First-principles data

[HSE06 hybrid DFT] ordered W0.5Mo0.5Se2 [#187], +4.5% (0001) biaxial strain, out-of-plane dimension fixed: computed min. direct gap = 1.421 eV; vs expt.: unstrained W0.5Mo0.5Se2 (alloy, P63/mmc): smallest direct gap 1.6 eV (80 K, reflectance)
[GW (G0W0 from PBE)] PbFCl-type SrFBr, under uniaxial strain of -3% in the [110] direction: computed min. direct gap = 7.453 eV
[HSE06@PBE] ZnAu2SiS4 [#121], P = 4 GPa: computed min. direct gap = 1.456 eV
[HSE06 hybrid DFT] InSc2YN4 [#10], strained +4.5% in shear between [100] and [010]: computed min. direct gap = 1.786 eV
[GW (G0W0 from PBE)] InAlPAs [Pmm2]: computed min. direct gap = 1.764 eV
[GW (G0W0 from PBE)] Ga3AlAs4 [P3m1], +3.6% uniaxial strain along [0001]: computed min. direct gap = 1.097 eV; vs expt.: Ga0.75Al0.25As (alloy, F-43m): band gap 1.81 eV (film, 300 K, direct, reflectivity)
[DFT-LDA] Sn2YKO6 [#38], relaxed from orthorhombic Amm2: computed min. direct gap = 1.867 eV
[DFT-LDA] cobalt antimony sulfide [#198]: computed min. direct gap = 0.696 eV; vs expt.: CoSbS (Pbca): band gap 0.62 eV (single crystal, 10 K, absorption edge in optical conductivity)